{"compound": "In2B2N3P", "space_group": "P3m1", "method": "DFT-PBEsol", "average volume per atom [Å³/atom]": 12.1}
{"compound": "BaSrZr2O6", "space_group": "P4/mmm", "method": "DFT-PBE", "remark": "doubtful", "directionally averaged hole effective mass (harmonic mean) [m_0]": 1.195}
{"compound": "Sn6C5", "space_group": "C2/m", "method": "DFT (LDA)", "D(E) averaged from about 0.4 eV below to about 0.4 eV above E_F [states/eV per atom]": 0.296}
{"compound": "zinc-blende ZnSe", "space_group": "F-43m", "method": "DFT (r2SCAN)", "average volume per atom [Å³/atom]": 22.5, "lab value": "volume = 22.76 Å³/atom (diffraction)"}
{"compound": "LiHg2", "space_group": "P6/mmm", "method": "rVV10", "D(E) averaged from about 0.2 eV below to about 0.2 eV above E_F [states/eV per atom]": 0.336}
{"compound": "CrH2 (chromium dihydride)", "space_group": "I4/mmm", "method": "DFT-PBE", "cell length a [Å]": 2.898, "unit cell dimension c [Å]": 4.228, "ρ_calc [g/cc]": 5.051, "⟨d_NN⟩ [Å]": 1.794}
{"compound": "SnGe7SSe7", "space_group": "Pm", "method": "optB88-vdW", "directionally averaged hole effective mass (harmonic mean) [m_0]": 0.442}
{"compound": "high quartz (silica)", "method": "DFT-PBE", "remark": "doubtful: it includes the strain energy of another functional's geometry", "ΔE relative to Ima2 [meV per atom]": 5.49}
{"compound": "TiYSc2O6", "space_group": "R32", "method": "BLYP", "net magnetization [μ_B/atom]": 0.10}
{"compound": "h-BN", "space_group": "P63/mmc", "system": "+1.12% shear strain between [11-20] and [1-100]", "method": "rev-vdW-DF2", "strain energy [meV per atom]": 1.196, "τ_shear [GPa]": 3.830}
{"compound": "H4SnN2F2", "space_group": "C2/m", "system": "+2.25% shear strain between [001] and [010]", "method": "rev-vdW-DF2", "remark": "doubtful", "directionally averaged hole effective mass (harmonic mean) [m_0]": 1.028}
{"compound": "TaVC2", "space_group": "P3m1", "system": "on the lattice of TaSiC2", "method": "DFT-PBEsol", "D(E) averaged from about 0.2 eV below to about 0.2 eV above E_F [states/eV per atom]": 0.818, "avg. Fermi velocity v_F [10⁵ m/s]": 3.053, "direction-averaged Drude plasma frequency [eV]": 4.710, "Drude plasma frequency for light polarized in the basal plane [eV]": 3.624, "Drude plasma frequency for light polarized along c [eV]": 6.348, "orientationally averaged ρλ figure of merit [10⁻¹⁶ Ω m²]": 8.540}